We ran PBE+U on LiGd4Sn15 (space group R-3m) and found that its lattice parameter along the a axis is 6.662 Å and its cell parameter along the c axis is 41.38 Å.
We ran PBE+U on NaEu2AlP2 (space group Ibam) and found that its lattice parameter along the a axis is 7.741 Å, its cell length b is 13.05 Å and its cell parameter along the c axis is 6.174 Å.
When ordered InP0.5Sb0.5 (space group R3m) is calculated with DFT (PBE), the lattice parameter along the a axis is 4.449 Å, the cell parameter along the c axis is 21.91 Å, the theoretical density is 5.071 g/cm³ and the average nearest-neighbor distance is 2.659 Å.
When TiNbN2 (space group P4/mmm) is calculated with DFT (PBEsol), the lattice parameter along the a axis is 3.041 Å, the cell parameter along the c axis is 4.296 Å, the theoretical density is 7.053 g/cm³, the average nearest-neighbor distance is 2.148 Å, the minimum first-shell coordination distance d_min of Nb is 2.148 Å and the longest center-to-vertex distance in the Nb coordination polyhedron is 2.151 Å.
We ran DFT (PBE) on ordered In0.5Ga1.5O3 (space group Cm) and found that its lattice parameter along the a axis is 12.55 Å, its cell length b is 3.164 Å, its cell parameter along the c axis is 6.147 Å, its theoretical density is 5.904 g/cm³, its average nearest-neighbor distance is 1.933 Å and its lattice parameter β (conventional cell) is 104.6 deg.
We ran DFT (PBE) on Co2PdNi4 (space group R-3m) (-1.2% biaxial strain in the (0001) plane) and found that its lattice parameter along the a axis is 2.524 Å, its cell parameter along the c axis is 43.66 Å, its theoretical density is 9.497 g/cm³, its average nearest-neighbor distance is 2.479 Å, its minimum first-shell coordination distance d_min of Co is 2.463 Å and its longest center-to-vertex distance in the Co coordination polyhedron is 2.680 Å.
When ordered Sc0.25Ga0.25Al0.5N (space group P-42m) (-0.8% biaxial strain in the (001) plane) is calculated with DFT (PBEsol), the lattice parameter along the a axis is 4.475 Å, the cell parameter along the c axis is 4.608 Å, the theoretical density is 4.043 g/cm³, the average nearest-neighbor distance is 1.933 Å, the minimum first-shell coordination distance d_min of N is 1.908 Å and the longest center-to-vertex distance in the N coordination polyhedron is 2.048 Å.
When Co2BiNO6 (space group Cmcm) is calculated with PBE+U, the lattice parameter along the a axis is 7.871 Å, the cell length b is 11.72 Å and the cell parameter along the c axis is 5.190 Å.
We ran DFT (PBE) on HoFe6Co6C6 (space group R-3m) and found that its lattice parameter along the a axis is 9.177 Å and its cell parameter along the c axis is 7.367 Å.
We ran DFT (PBEsol) on Sn3GeSi2N8 (space group Pm) (-2.4% biaxial strain in the (001) plane) and found that its lattice parameter along the a axis is 8.035 Å, its cell length b is 3.100 Å, its cell parameter along the c axis is 8.330 Å, its theoretical density is 5.439 g/cm³, its average nearest-neighbor distance is 1.833 Å and its minimum first-shell coordination distance d_min of Sn is 1.981 Å.
We ran r2SCAN meta-GGA on In2AlAs2Sb (space group P3m1) (at 3 GPa) and found that its lattice parameter along the a axis is 4.247 Å, its cell parameter along the c axis is 10.51 Å, its theoretical density is 5.345 g/cm³, its average nearest-neighbor distance is 2.579 Å, its minimum first-shell coordination distance d_min of In is 2.586 Å and its longest center-to-vertex distance in the In coordination polyhedron is 2.706 Å.
We ran r2SCAN meta-GGA on CsCuBr3 (cesium copper tribromide) (space group C222_1) (-1.5% biaxial strain in the (010) plane) and found that its lattice parameter along the a axis is 7.583 Å, its cell length b is 12.92 Å, its cell parameter along the c axis is 12.53 Å, its theoretical density is 4.720 g/cm³, its average nearest-neighbor distance is 2.662 Å and its minimum first-shell coordination distance d_min of Cu is 2.373 Å. In the lab, CsCuBr3 (C2221) shows a = 7.666, b = 12.776, c = 12.653 Å (diffraction, on the paper's own axes).
When thortveitite-type manganese pyrophosphate (-0.5% biaxial strain in the (100) plane) is calculated with DFT-LDA, the lattice parameter along the a axis is 6.574 Å, the cell length b is 8.401 Å, the cell parameter along the c axis is 4.491 Å, the theoretical density is 3.890 g/cm³, the average nearest-neighbor distance is 1.635 Å and the minimum first-shell coordination distance d_min of Mn is 2.079 Å. When Mn2P2O7 (C2/m) is measured, a = 6.62, b = 8.578, c = 4.538 Å (powder, 296 K, X-ray diffraction, on the paper's own axes). When unstrained Mn2P2O7 (C2/m) is measured, the density is 3.71 g/cm³.
When GeMo3C3Sn (space group P3m1) (at 5 GPa) is calculated with DFT (PBE), the lattice parameter along the a axis is 3.462 Å, the cell parameter along the c axis is 11.68 Å, the theoretical density is 7.059 g/cm³, the average nearest-neighbor distance is 2.082 Å, the minimum first-shell coordination distance d_min of C is 1.953 Å and the longest center-to-vertex distance in the C coordination polyhedron is 2.203 Å.
We ran PBE+D3(BJ) on B4N3P (space group P-6m2) and found that its lattice parameter along the a axis is 2.720 Å, its cell parameter along the c axis is 13.38 Å, its theoretical density is 2.250 g/cm³ and its average nearest-neighbor distance is 1.571 Å.
We ran DFT (PBE) on ordered Hf0.5Ti0.5O2 (space group Pnc2) (+2.4% biaxial strain in the (001) plane) and found that its lattice parameter along the a axis is 5.198 Å, its cell length b is 4.904 Å, its cell parameter along the c axis is 5.597 Å, its theoretical density is 6.759 g/cm³, its average nearest-neighbor distance is 1.947 Å and its minimum first-shell coordination distance d_min of O is 1.881 Å. In experiments on unstrained Hf0.5Ti0.5O2 (Pbcn), the density is 7.21 g/cm³.
When Zr3N2 (space group R-3c) is calculated with r2SCAN meta-GGA, the lattice parameter along the a axis is 5.649 Å, the cell parameter along the c axis is 15.72 Å, the theoretical density is 6.921 g/cm³, the average nearest-neighbor distance is 2.268 Å, the minimum first-shell coordination distance d_min of Zr is 2.268 Å and the longest center-to-vertex distance in the Zr coordination polyhedron is 2.304 Å.
When HfZr2TiSi4 (space group Pm) is calculated with DFT (PBEsol), the lattice parameter along the a axis is 5.195 Å, the cell length b is 3.735 Å, the cell parameter along the c axis is 6.811 Å, the theoretical density is 6.549 g/cm³, the average nearest-neighbor distance is 2.555 Å and the lattice parameter β (conventional cell) is 90.50 deg.
When Ti2CSn MAX phase is calculated with DFT (PBEsol), the lattice parameter along the a axis is 3.140 Å, the cell parameter along the c axis is 13.63 Å, the theoretical density is 6.463 g/cm³, the average nearest-neighbor distance is 2.325 Å, the minimum first-shell coordination distance d_min of Ti is 2.123 Å and the longest center-to-vertex distance in the Ti coordination polyhedron is 2.123 Å. Measurements on it find a = 3.164, c = 13.69 Å (211 MAX phase, hexagonal, powder, 300 K, synchrotron XRD) and a density of 6.36 g/cm³.
When Mg2CdO3 (space group Immm) (+1.5% biaxial strain in the (001) plane) is calculated with DFT (PBEsol), the lattice parameter along the a axis is 3.132 Å, the cell length b is 4.514 Å, the cell parameter along the c axis is 9.291 Å, the theoretical density is 5.285 g/cm³, the average nearest-neighbor distance is 2.129 Å and the minimum first-shell coordination distance d_min of Cd is 2.257 Å.
We ran DFT (PBE) on ZrSiO4 (zirconium silicate) (space group R-3m) (at 2 GPa) and found that its lattice parameter along the a axis is 5.494 Å, its cell parameter along the c axis is 30.86 Å, its theoretical density is 2.264 g/cm³, its average nearest-neighbor distance is 1.746 Å, its minimum first-shell coordination distance d_min of Zr is 1.901 Å and its longest center-to-vertex distance in the Zr coordination polyhedron is 1.993 Å. As measured, ZrSiO4 (α, I41/amd) at ambient pressure has a density of 4.7 g/cm³.
When Ag2Cu3Al3 (space group C2/m) (at 4 GPa) is calculated with r2SCAN meta-GGA, the lattice parameter along the a axis is 9.288 Å, the cell length b is 4.457 Å, the cell parameter along the c axis is 5.638 Å, the theoretical density is 7.321 g/cm³, the average nearest-neighbor distance is 2.526 Å and the minimum first-shell coordination distance d_min of Cu is 2.481 Å.
We ran DFT (PBE) on PbSnSeTe (space group P4/mmm) and found that its lattice parameter along the a axis is 4.480 Å, its cell parameter along the c axis is 6.303 Å, its theoretical density is 6.989 g/cm³ and its average nearest-neighbor distance is 3.151 Å.
When SiO2 (silica) (space group C2) (at 10 GPa) is calculated with DFT (PBE), the lattice parameter along the a axis is 6.480 Å, the cell length b is 12.34 Å, the cell parameter along the c axis is 4.679 Å, the theoretical density is 2.472 g/cm³, the average nearest-neighbor distance is 1.611 Å and the minimum first-shell coordination distance d_min of O is 1.589 Å. Experimentally, SiO2 (amorphous, fused quartz fiber) at ambient pressure has a density of 2.2 g/cm³.
We ran DFT (PBEsol) on Sc4Te2Se (space group R-3m) (-2% biaxial strain in the (0001) plane) and found that its lattice parameter along the a axis is 3.747 Å, its cell parameter along the c axis is 39.71 Å, its theoretical density is 5.302 g/cm³, its average nearest-neighbor distance is 2.800 Å, its minimum first-shell coordination distance d_min of Sc is 2.664 Å and its longest center-to-vertex distance in the Sc coordination polyhedron is 3.226 Å.
When Co5Ge2Si3 (space group P4/mmm) is calculated with DFT (PBEsol), the lattice parameter along the a axis is 2.750 Å, the cell parameter along the c axis is 14.61 Å, the theoretical density is 7.879 g/cm³, the average nearest-neighbor distance is 2.396 Å, the minimum first-shell coordination distance d_min of Si is 2.340 Å and the longest center-to-vertex distance in the Si coordination polyhedron is 2.405 Å.
When ReMn2Cu3Al6 (space group C2/m) is calculated with DFT (PBE), the lattice parameter along the a axis is 12.29 Å, the cell length b is 4.112 Å, the cell parameter along the c axis is 7.615 Å, the theoretical density is 6.634 g/cm³, the average nearest-neighbor distance is 2.576 Å and the lattice parameter β (conventional cell) is 122.4 deg.
When ordered MoS0.75SeTe0.25 (space group Cm) is calculated with r²SCAN+D3(BJ), the lattice parameter along the a axis is 26.54 Å, the cell length b is 3.279 Å, the cell parameter along the c axis is 5.672 Å, the theoretical density is 6.361 g/cm³, the average nearest-neighbor distance is 2.471 Å and the lattice parameter β (conventional cell) is 102.3 deg.
We ran DFT (PBEsol) on CuGaO2 (space group R3m) (-0.5% uniaxial strain along [1-100]) and found that its lattice parameter along the a axis is 3.238 Å, its cell parameter along the c axis is 15.61 Å, its theoretical density is 5.782 g/cm³, its average nearest-neighbor distance is 1.898 Å, its minimum first-shell coordination distance d_min of Cu is 1.949 Å and its longest center-to-vertex distance in the Cu coordination polyhedron is 1.960 Å. In experiments on unstrained CuGaO2 (R-3m), the density is 6.034 g/cm³ (X-ray).
When Na2FeO2F (space group P-3m1) is calculated with PBE+U, the lattice parameter along the a axis is 3.101 Å and the cell parameter along the c axis is 16.42 Å.
When GdNb6PbSn4 (space group R-3m) is calculated with PBE+U, the lattice parameter along the a axis is 5.850 Å and the cell parameter along the c axis is 52.19 Å.
We ran DFT (PBE) on trirutile Cr2TeO6 (+0.75% biaxial strain in the (001) plane) (remark: not the ground state) and found that its lattice parameter along the a axis is 4.630 Å, its cell parameter along the c axis is 9.113 Å, its theoretical density is 5.570 g/cm³, its average nearest-neighbor distance is 1.972 Å, its minimum first-shell coordination distance d_min of Te is 1.966 Å and its longest center-to-vertex distance in the Te coordination polyhedron is 1.991 Å. As measured, unstrained Cr2TeO6 (P42/mnm) has a = 4.545, c = 8.995 Å (4 K, neutron powder diffraction).